| Crystal | Space group | Case | Functional | Remark | Result | experiment |
|---|---|---|---|---|---|---|
| InTiZrC | P-6m2 | - | PET-OMat-S (machine-learned potential) | - | compression modulus 112 GPa | InTiZrC (MAX 211): bulk modulus = 131 GPa (anvil cell compression) |
| GaAl5N6 | P31m | (10-10) surface, 9.4 Å film | PBE0@PBE | - | calculated VBM–CBM gap 4.74 eV | - |
| (11-20)-oriented Si2CGe surface | P3m1 | film 7.0 angstroms in thickness | DFT (PBE) | - | average nearest-neighbour interatomic distance 2.052 Å; height difference between the highest and lowest nuclei in the film 6.997 Å; minimum nearest-neighbour distance 1.791 Å | - |
| ThAgPO | - | (100) film, about 8 Å thick (on the ordered crystal's own axes) | DFT (PBEsol) | - | unit cell dimension a 3.950 Å; b 8.591 Å; average nearest-neighbour interatomic distance 2.387 Å; geometric thickness (center to center of the outermost atoms) 5.991 Å | - |
| NbPBr | P-6m2 | at a (0001) biaxial strain of -0.75% | r2SCAN+rVV10 | - | average DOS within approximately ±0.4 eV of the Fermi level 0.505 states/eV per atom | - |
| NiPt | P-6m2 | - | MEAM (force field) | - | mean atomic volume 13.2 Å3/atom | - |
| Ba2SnPbO6 | I4/m | (100) surface, 8.9 Å film | rVV10 | - | ionisation energy 6.01 eV | - |
| WMoO6 | Pm | sheet, 2 layers | PBE0@PBE | doubtful | E_vac − E_CBM 7.25 eV | - |
| Ag | - | point defect Sn_Ag, 1 out of 27 | MACE-MPA-0 (machine-learned potential) | - | energy of substitution -0.12 eV | - |
| (100)-oriented Ni3Pt2Co surface | C2/m | film 19.2 angstroms in thickness | DFT (PBE) | - | net spin moment 0.77 Bohr magnetons per atom | - |
| (11-20)-oriented Al2CTe surface | R3m | film 9.1 angstroms in thickness | DFT (PBEsol) | - | ionisation energy 4.46 eV | - |
| orthorhombic RuB2 | - | neutral point defect H_i, B-rich case, periodic cell with 24 atoms | revTPSS | doubtful: it includes the strain energy of another functional's geometry | defect formation energy 1.63 eV | - |
| ordered GaSe0.625S0.375 | P3m1 | neutral point defect Se_S (site 1 of 3), 48-atom supercell, elemental reference states | r2SCAN+D3(BJ) | - | defect formation energy 0.24 eV | - |
| (100)-oriented Co2LaGe2 surface | I4/mmm | film 8.0 angstroms in thickness | DFT (PBEsol) | - | electron work function 4.11 eV | - |
| Ta2N | P-31m | - | DFT (r2SCAN) | - | compression modulus 302 GPa | Ta2N (phase not stated): bulk modulus = 360 GPa |
| TiMo | Cmmm | - | DFT (LDA) | - | E_f -0.12 eV atom⁻¹ | - |
| NbCrS4 | Cm | - | PBE+D3(BJ) | - | net spin moment 0.08 Bohr magnetons per atom | - |
| CuSe | P4/nmm | 2D sheet, 2 monolayers | rev-vdW-DF2 | - | electron work function 5.74 eV | - |
| barium monoferrite (Fe2BaS4) | I4/m | neutral point defect Fe_i, 28-atom supercell | DFT (PBE) | - | maximum displacement of a host atom from its unrelaxed position 0.621 Å | - |
| Nb2Ta2C3 | R3m | vanadium at the tantalum position (3-fold site), 1 out of 8 | DFT (r2SCAN) | - | average DOS within approximately ±0.4 eV of the Fermi level 0.335 states/eV per atom | - |
| TiO2(B) | C2/m | (100) surface, film 11.5 angstroms in thickness | DFT (r2SCAN) | - | surface energy γ 0.88 J m-2 | TiO2 (rutile, P42/mnm): mean surface energy = 2.2 J/m² (calorimetry) |
| NbScPTe2 | R3m | 2D sheet, 2 monolayers | PBE+D3(BJ) | - | cleavage energy Ecl 0.63 J m-2 | - |
| chalcopyrite MgSiAs2 | I-42d | (110) surface, 8.4 Å film | HSEsol | - | calculated VBM–CBM gap 1.53 eV | bulk MgSiAs2 (I-42d): band gap = 1.83 eV |
| (100)-oriented ε-InAu3 surface | - | film 9.6 angstroms in thickness | PET-OMat-S (machine-learned potential) | - | surface energy γ 0.56 J m-2 | - |